Lattice constant a, by material and method

### β-berlinite (AlPO4)
| source | value | notes |
|---|---|---|
| DFT-HSE06 | 5.118 Å | calculated |
| experiment | 5.029 Å | high-quartz, high-temperature form |

### DyMn6Sn6 (P6/mmm)
| source | value | notes |
|---|---|---|
| DFT-PBE | 5.451 Å | calculated |
| experiment | 5.529 Å | - |

### Fe2NiAl (F-43m)
| source | value | notes |
|---|---|---|
| DFT-PBEsol | 5.658 Å | calculated |
| experiment | 5.778 Å | inverse Heusler, Hg2CuTi type, XRD refinement |

### Heusler DyPd2Sn
| source | value | notes |
|---|---|---|
| DFT-PBEsol | 6.689 Å | calculated |
| experiment | 6.72 Å | diffraction |

### TiPd2 (I4/mmm)
| source | value | notes |
|---|---|---|
| DFT-PBEsol | 3.227 Å | calculated |
| DFT-r2SCAN | 3.248 Å | calculated |
| experiment | 3.24 Å | MoSi2 type |

### Ho2Ni2Sn (P4/mbm)
| source | value | notes |
|---|---|---|
| DFT-PBE | 7.334 Å | calculated |
| experiment | 7.293 Å | X-ray diffraction |

### CaZnOS (P63mc)
| source | value | notes |
|---|---|---|
| DFT-HSE06 | 3.757 Å | calculated |
| PBE0 | 3.758 Å | calculated |
| DFT (LDA) | 3.685 Å | calculated |
| DFT-PBE | 3.775 Å | calculated |
| LAK | 3.772 Å | calculated |
| DFT-PBEsol | 3.727 Å | calculated |
| RPBE | 3.819 Å | calculated |
| vdW-DF-cx | 3.737 Å | calculated |
| experiment | 3.755 Å | hexagonal |
| experiment | 3.757 Å | hexagonal |
| experiment | 3.757 Å | - |

### HoCoIn5 (P4/mmm)
| source | value | notes |
|---|---|---|
| DFT-PBEsol | 4.507 Å | calculated |
| experiment | 4.547 Å | diffraction |